[DFT (PBEsol)] Al1 In2 N5 Sc2 [R3m], -1.5% uniaxial deformation along [0001]: mean electron mass = 0.41 electron masses
[revTPSS] defect chalcopyrite CdGa2Se4 [I-4], -1.5% biaxial strain in the (001) plane: mean electron mass = 0.15 electron masses [expt.: unstrained CdGa2Se4 (I-4): electron mass = 0.14 m_e (single crystal, 13 K, analysis of measured exciton spectra)]
[PBE+D3(BJ)] C1 K4 Pb1 S1 [R3m]: mean electron mass = 1.81 electron masses
[DFT (PBEsol)] sinoite (Si2N2O), biaxially strained by -1.6% in the (001) plane: mean electron mass = 0.46 electron masses
[DFT (PBEsol)] Al1 Cd1 Ga1 S4 [I-4], ε_biax = -3% in the (110) plane, all other strains zero: mean electron mass = 0.25 electron masses
[DFT (PBEsol)] Mg1 O4 Zn3 [Cm], biaxially strained by +1.5% in the (001) plane: mean electron mass = 0.19 electron masses
[DFT-LDA] Al1 B3 N4 [P-4m2], biaxially strained by -1.5% in the (110) plane: mean electron mass = 0.47 electron masses
[DFT (PBEsol)] In3 N4 Sc1 [Pc], lattice parameters set to In3AlN4 values: mean electron mass = 0.18 electron masses
[PBE+D3(BJ)] Mg1 Se4 Zn3 [Cm]: mean electron mass = 0.11 electron masses
[DFT-LDA] Ge5SiP6 [Cm], +1.2% uniaxial strain along [100] (remark: doubtful: the gap is so narrow that the bands may be inverted): mean electron mass = 0.28 electron masses
[DFT (PBEsol)] Al1 Ga1 In2 S6 [P-6m2], pressurized to 1 GPa: mean electron mass = 0.10 electron masses
[rSCAN] LiNbO3-type MgSiO3: mean electron mass = 0.44 electron masses